Calculated properties

## ordered Cd0.75Hg0.25Se (space group R3m, rhombohedral)
SevenNet-0 (machine-learned potential) results
remark: without LO-TO splitting
highest Γ-point phonon frequency: 176 cm-1

## AgKF6 (space group R-3m, rhombohedral), under an applied pressure of 4.5 GPa
r²SCAN results
volume per atom: 13.1 Å3/atom

## Al2WO6 (space group P-31m)
r²SCAN results
electron effective mass m*: 1.72 m0

## KAg3SnSe4 (space group P-43m)
PET-OMat-S (machine-learned potential) results
volume per atom: 33.2 Å3/atom

## CdHg5S4Te2 (space group P3m1), +1% uniaxial strain along [11-20]
GGA-PBEsol results
remark: without LO-TO splitting
highest Γ-point phonon frequency: 270 cm-1

## H2InBr5 (space group P1, triclinic)
r²SCAN+D3(BJ) results
electron effective mass m*: 0.69 m0

## SnZn4S5 (space group I4/mmm, tetragonal)
TASK results
calculated E_gap: 0.00 eV

## Bi2Te2O7 (space group C2/m, monoclinic)
BEEF-vdW results
orientationally averaged effective hole mass (harmonic average): 1.607 m0

## gold (space group R-3m, rhombohedral)
optPBE-vdW results
remark: doubtful
mean Fermi velocity ⟨vF⟩: 12.54 10⁵ m/s

## Ni3Pt (space group R-3m, rhombohedral)
LDA results
electronic DOS in a window of about ±0.2 eV centered on the Fermi energy: 1.727 states/eV per atom
mean Fermi velocity ⟨vF⟩: 2.535 10⁵ m/s
degree of spin polarisation around EF: -75.15 %
max. atomic spin moment ms: 0.678 μ_B

## Mg2Na2AsSb (space group P4mm, tetragonal)
optPBE-vdW results
volume per atom: 25.5 Å3/atom

## Co3Ta8C (space group P422, tetragonal)
MACE-MPA-0 (machine-learned potential) results
remark: without LO-TO splitting
highest Γ-point phonon frequency: 302 cm-1

## ScHfTi2Sb2 (space group I4mm)
r²SCAN+SOC results
electronic DOS in a window of about ±0.4 eV centered on the Fermi energy: 0.775 states/eV per atom

## InS (space group C2/m)
optB88-vdW results
volume per atom: 26.8 Å3/atom
lab value: InS (Pnnm): volume = 23.29 Å³/atom (diffraction)

## lithium aluminum tetrafluoride (space group Cmmm, orthorhombic)
RPA@r²SCAN results
heat of formation: -3.60 eV/atom

## AgAlS2 (space group P3m1), -0.8% biaxial strain in the (11-20) plane
LDA results
calculated E_gap: 1.66 eV
lab value: unstrained AgAlS2 (I-42d): band gap = 3.13 eV (single crystal, room-temperature gap)

## ordered TaAs0.5P0.5 (space group Pmc21, orthorhombic)
HISS results
electronic DOS in a window of about ±0.2 eV centered on the Fermi energy: 0.286 states/eV per atom

## HgTa5 (space group P4/mmm, tetragonal), in the Zr5Hg lattice
TPSS results
electronic DOS in a window of about ±0.2 eV centered on the Fermi energy: 1.099 states/eV per atom

## InIrFeHf (space group F-43m, cubic)
r²SCAN results
volume per atom: 15.9 Å3/atom

## VHf3C4 (space group Pm-3m, cubic)
LAK results
heat of formation: -0.81 eV/atom

## Hf4InGeN2 (space group P-6m2)
LDA results
electronic DOS in a window of about ±0.2 eV centered on the Fermi energy: 0.362 states/eV per atom

## Ti3S3Se2Te (space group P3m1, trigonal)
rVV10 results
volume per atom: 22.0 Å3/atom

## AgCuMo8 (space group P-1, triclinic)
PET-OMAD-S (machine-learned potential) results
G_Hill: 71.75 GPa
modulus of elasticity (Hill average): 194.8 GPa
maximum zone-centre vibrational frequency of the computational cell: 244.9 cm-1
E_mix (ref. Mo4Ag and Mo4Cu, both I4/m): 11.12 meV/atom
Voigt-Reuss-Hill Poisson ratio ν_VRH: 0.358
isotropic aggregate VP: 5.613 km/s

## Ge5Pb3C6 (space group Cm)
PET-MAD-S 1.6 (machine-learned potential) results
lowest zone-center optical phonon frequency (negative if imaginary): 22.47 cm-1